First-principles data

ordered Mg0.6Hg0.4Se (space group I-4m2), holes by HSE06 + SOC → Seebeck coefficient S at T = 600 K and doping concentration 1e+18 cm⁻³ 630 μV K⁻¹, Seebeck coefficient S at T = 600 K and doping concentration 1e+19 cm⁻³ 432 μV K⁻¹, Seebeck coefficient S at T = 600 K and doping concentration 1e+20 cm⁻³ 243 μV K⁻¹, Seebeck coefficient S at T = 600 K and doping concentration 1e+21 cm⁻³ 78 μV K⁻¹
CrPTe (space group P2_13) by hybrid DFT (HSE06) → electronic part of the relative permittivity (εel) 14.8, optical refractive index 3.84, double refraction 0.000, reflectivity below the band gap 0.344, electronic polarisability 11.9 Å³ per formula unit
Pb4ZrTi3O12 (space group I4mm) by DFT (r2SCAN) → largest squared electromechanical coupling factor for thickness-shear vibration 36.5 %, largest effective transverse piezoelectric coefficient of a clamped film 3.90 C/m2, highest piezoelectric harvester figure of merit 26.3 GPa
ZrVSi2O7 (space group C2) by r2SCAN+U → centroid of the Zr-projected phonon DOS 227 1/cm, centroid of the V-projected phonon DOS 230 1/cm, centroid of the Si-projected phonon DOS 591 1/cm, centroid of the O-projected phonon DOS 500 1/cm
Ba2MgSi2O7 (space group C2/c) by DFT (r2SCAN) → vibrational free energy F_vib at T = 50 K 77 meV per atom, vibrational free energy F_vib at T = 100 K 75 meV per atom, vibrational free energy F_vib at T = 200 K 65 meV per atom, vibrational free energy F_vib at T = 298 K 48 meV per atom, vibrational free energy F_vib at T = 600 K -38 meV per atom, vibrational free energy F_vib at T = 1000 K -206 meV per atom
perovskite BaZrS3 (space group Pnma) by r2SCAN and r2SCAN+rVV10 → static dielectric constant ε0 61.5; vs measured: static permittivity = 80 (distorted perovskite (GdFeO3 type), single crystal, impedance spectroscopy)
(H3O)LiSO4 (space group Pna2_1), holes by r2SCAN + SOC (remark: The holes are so heavy that they may hop rather than move in bands, which the calculation assumes) → Seebeck coefficient S at T = 600 K and doping concentration 1e+18 cm⁻³ 826 μV K⁻¹, Seebeck coefficient S at T = 600 K and doping concentration 1e+19 cm⁻³ 627 μV K⁻¹, Seebeck coefficient S at T = 600 K and doping concentration 1e+20 cm⁻³ 429 μV K⁻¹, Seebeck coefficient S at T = 600 K and doping concentration 1e+21 cm⁻³ 230 μV K⁻¹
Rh6Sn5B2 (space group P-62m), electrons by r2SCAN + SOC (remark: The undoped crystal's own electrons and holes change the coefficient by 10 μV/K or more up to 10²¹ per cm³ at 300 K, up to 10²¹ at 600 K and up to 10²¹ at 900 K, and the second set's often at heavier doping and lower temperature too. Those values, of which some even have their sign reversed, hang on the overlap, and on giving electrons and holes the same relaxation time. r2SCAN can close a real gap. HSE06 gives these bands no gap) → Seebeck coefficient S at T = 300 K and doping concentration 1e+18 cm⁻³ 3 μV K⁻¹, Seebeck coefficient S at T = 300 K and doping concentration 1e+19 cm⁻³ 3 μV K⁻¹, Seebeck coefficient S at T = 300 K and doping concentration 1e+20 cm⁻³ 3 μV K⁻¹, Seebeck coefficient S at T = 300 K and doping concentration 1e+21 cm⁻³ -3 μV K⁻¹
CuSeO3 (space group P-1) by r2SCAN and HSE06 → electronic part of the relative permittivity (εel) 3.56, phonon contribution to the static permittivity 2.98, optical refractive index 1.89, double refraction 0.179, reflectivity below the band gap 0.094, electronic polarisability 7.44 Å³ per formula unit
ZnCN2 (space group I-42d), holes by r2SCAN + SOC → highest power factor normalised by the relaxation time at 300 K 21 ×10¹⁰ W/(m K² s), highest power factor normalised by the relaxation time at 600 K 43 ×10¹⁰ W/(m K² s), highest power factor normalised by the relaxation time at 900 K 56 ×10¹⁰ W/(m K² s)
ZnAl2Te4 (space group P-42m) by DFT (r2SCAN) → n (E ⊥ c) 2.721, refractive index nc (E ∥ c) 2.731
BaAs2P (space group C2/m) by r2SCAN+rVV10 (remark: without LO-TO splitting) → maximum zone-center phonon frequency (no LO-TO splitting) 427 1/cm